Pt6Cu5 in P1 by r²SCAN → calculated energy gap 0.00 eV
triclinic K4GeSiSe6 in P1, No. 1 by r2SCAN+rVV10 → calculated energy gap 2.14 eV
Er2Fe12P7 in Pm by r²SCAN (remark: 4f levels left out) → calculated energy gap 0.00 eV
ZrSeSBr2 in P-1 by HSE06 → calculated energy gap 2.13 eV
rhombohedral NaSr3TaS6 in R-3c, No. 167 by HSE06 → calculated energy gap 2.18 eV
Mn2SnS4 in Cmmm by HSE06 → calculated energy gap 1.44 eV
rhombohedral CoPt3Se8 in R-3m, No. 166 by r2SCAN+rVV10 → calculated energy gap 0.00 eV
monoclinic Cu2O(SeO3) in P21/c, No. 14 by HSE06 → calculated energy gap 3.46 eV [observed: Cu2O(SeO3) (cubic chiral, P213): band gap 2.5 eV (single crystal, 15 K, spectroscopic ellipsometry)]
orthorhombic CaPt3O6 in Cmmm, No. 65 by HSE06 → calculated energy gap 1.11 eV
monoclinic LuTa3O9 in P21/m, No. 11 by GW (G₀W₀@r2SCAN) → calculated energy gap 5.30 eV
Sc3Zn4Ge4 in C2/m by r²SCAN → calculated energy gap 0.00 eV
RbNdTeSe in R3m by HSE06 (remark: 4f levels left out) → calculated energy gap 2.05 eV
monoclinic CePa2Pu3P6 in C2/m, No. 12 by r²SCAN → calculated energy gap 0.00 eV
monoclinic C2H6CdCl2N10 in P21/c, No. 14 by HSE06 → calculated energy gap 5.36 eV
monoclinic InSn2 in C2/m, No. 12 by r²SCAN → calculated energy gap 0.00 eV
orthorhombic CsBa2BiO5 in Immm, No. 71 by HSE06 → calculated energy gap 2.81 eV
RbTl2F3 in Pmc21 by r2SCAN+rVV10 → calculated energy gap 2.70 eV
monoclinic CsCaCuCl4 in P21/m, No. 11 by HSE06 → calculated energy gap 4.54 eV
hexagonal Zr3Pd3Zn2 in P63/mcm, No. 193 by r²SCAN → calculated energy gap 0.00 eV
monoclinic Ag2CuZnF6 in P21/c, No. 14 by HSE06 → calculated energy gap 3.69 eV
Y6MnSb2 in P-62m by r2SCAN+rVV10 → calculated energy gap 0.00 eV
monoclinic Ce2ScI6 in C2/m, No. 12 by r2SCAN+rVV10 → calculated energy gap 0.17 eV
tetragonal YZr2Rh in P4mm, No. 99 by r²SCAN → calculated energy gap 0.00 eV
C10H22N4O10 in C2 by HSE06 → calculated energy gap 4.44 eV